First-principles data

orthorhombic ZnSiN2 (Pna21), -2% biaxial strain in the (010) plane
functional: DFT (PBE)
a-axis lattice constant: 5.178 Å
unit-cell parameter b: 6.404 Å
lattice constant c: 4.971 Å
theoretical density: 4.896 g/cc
average distance from each atom to its closest neighbor: 1.816 Å
minimum first-shell distance around N: 1.740 Å
measured: ZnSiN2 (Pna21): a = 5.246, b = 6.28, c = 5.022 Å (powder XRD, on the paper's own axes)

ThRu₂Ge₂ (I4/mmm)
functional: DFT (r2SCAN)
theoretical density: 10.56 g/cc
average distance from each atom to its closest neighbor: 2.611 Å
a-axis lattice constant: 4.286 Å
lattice constant c: 9.922 Å
average distance from the Ru site to its 4 nearest neighbors: 2.444 Å

Ba₂ZrSnO₆ (P4/mmm)
functional: HSE06@PBE
calculated energy band gap: 3.96 eV
measured: BaZr0.5Sn0.5O3 (alloy, Pm-3m): band gap = 4.2 eV (UV-vis diffuse reflectance at room temperature)

MgCdSc4Se8 (F-43m)
functional: PET-OMat-S (machine-learned potential)
E_form: -1.48 eV atom⁻¹

Ga₂Al₂SiO₈ (C2/m)
functional: MACE-MPA-0 (machine-learned potential)
lowest zone-center optical phonon frequency (negative if imaginary): 149.2 cm⁻¹

wurtzite AlAs (P6₃mc)
functional: DFT-LDA
calculated minimum direct energy gap: 1.726 eV
measured: AlAs (zincblende, F-43m): smallest direct gap = 3.14 eV (300 K, transmission)

Ta₂NbN₃ (P6̄)
functional: revPBE
remark: doubtful
N(E) within ~0.2 eV of EF: 0.111 states/eV per atom

Mg3B2S6 (Pnnm)
functional: MACE-MPA-0 (machine-learned potential)
Hill shear modulus: 26.85 GPa
Hill-averaged Young's modulus: 70.01 GPa
Poisson's ratio (Hill): 0.304
polycrystalline P-wave velocity: 6.355 km/s
shear sound speed (polycrystalline): 3.375 km/s
elastic Debye temperature θD: 425.6 K

BiSbSeTe₂, 2D sheet
functional: HSE06@PBE
remark: doubtful
VBM depth below vacuum: 5.28 eV

Ca3LaGe8 (P-4m2)
functional: optB88-vdW
atomic volume: 25.0 Å3/atom

AlB5N6 (Amm2), at 4.5 GPa
functional: DFT-LDA
remark: doubtful
hole conductivity effective mass (directional harmonic mean): 1.133 m_e

VTaO4 (Cmc21)
functional: HSE03
calculated energy band gap: 3.24 eV

CuCo (P3̄m1)
functional: DFT (PBEsol)
net spin moment: 0.00 Bohr magnetons per atom

Mg2Cd2Se3Te (Pmm2)
functional: PBE+D3(BJ)
remark: doubtful: it includes the strain energy of another functional's geometry
E_form: -0.79 eV atom⁻¹

Sr₂BiTaO₆ (Amm2), under biaxial strain of -2% in the (010) plane
functional: DFT (PBEsol)
d_max from Bi to its first coordination shell: 2.303 Å
perpendicular strain ε⊥ along the (010) normal: 2.005 %

BaSrHf₂O₆ (P4/mmm), under uniaxial strain of +2% in the [001] direction, other dimensions fixed
functional: DFT (PBE)
calculated energy band gap: 3.54 eV

BaB6 (Pm-3m)
functional: DFT (PBEsol)
polycrystalline P-wave velocity: 8.680 km/s
shear sound speed (polycrystalline): 5.534 km/s
elastic Debye temperature θD: 815.3 K
measured: Debye temperature = 824 K

cubic BaZrO₃, initialized in the P4mm phase
functional: rigid-ion Morse (force field)
Poisson's ratio (Hill): 0.258
polycrystalline P-wave velocity: 7.170 km/s
shear sound speed (polycrystalline): 4.096 km/s
elastic Debye temperature θD: 552.2 K
measured: Poisson's ratio = 0.237 (polycrystal, 96% dense, 298 K), Debye temperature = 544 K (from elastic constants, ultrasonic pulse echo)

HfZr₂O₆ (P3̄m1)
functional: DFT (PBEsol)
calculated energy band gap: 3.30 eV

Mo₄S₄Se₃Te (P3m1), under biaxial strain of +0.75% in the (0001) plane
functional: GFN1-xTB (tight binding)
remark: doubtful: it relaxed to a cell whose proportions differ from the given one's by over 8%
energy difference ΔE with respect to the unstrained lattice: 1.066 meV per atom
average in-plane stress (tensile positive): 1.179 GPa

RuAl₂ (I4/mmm), at p = 20 GPa
functional: TPSS
remark: without LO-TO splitting
top zone-centre optical mode: 501 cm⁻¹

zinc-blende SiGe (F-43m), -0.8% biaxial strain in the (001) plane
functional: optB88-vdW
atomic volume: 21.9 Å3/atom

SnReSe₄ (P2/m), at p = 1 GPa
functional: rev-vdW-DF2
N(E) within ~0.2 eV of EF: 0.640 states/eV per atom
maximum atom-resolved spin moment: 0.000 μB

lacunar spinel V4GaSe8 (F-43m)
functional: hybrid DFT (HSE06)
net spin moment: 0.38 Bohr magnetons per atom
measured: V4GaSe8 (rhombohedral lacunar spinel, R3m): saturation moment per atom = 0.06462 μB (single crystal, in a saturating field, SQUID magnetometry)

MgSc₂PbO₆ (P6̄m2)
functional: HSEsol
calculated energy band gap: 1.92 eV

Mg₂SbBr (R3̄m)
functional: PET-OMat-S (machine-learned potential)
E_form: -0.68 eV atom⁻¹

Sb₂STe₂ (Cm), at p = 6 GPa
functional: rev-vdW-DF2
atomic volume: 26.1 Å3/atom

In₂Ga₂AlAs₅ (R3m), R3m ordering, 14% unlike pairs
functional: PBE+D3(BJ)
calculated energy band gap: 0.00 eV

Li₃Te₄TaO₁₂ (P1)
functional: HSE06@PBE
calculated energy band gap: 4.29 eV

P (Cmce), at 2 GPa
functional: PBE+D3(BJ)
atomic volume: 16.5 Å3/atom
measured: P (Cmce) at ambient pressure: volume = 19.03 Å³/atom (293 K, diffraction)

Si₃C (R3m), at p = 15 GPa
functional: DFT (PBE)
atomic volume: 12.9 Å3/atom

B₄PAsSb₂ (P3m1)
functional: DFT (r2SCAN)
atomic volume: 15.4 Å3/atom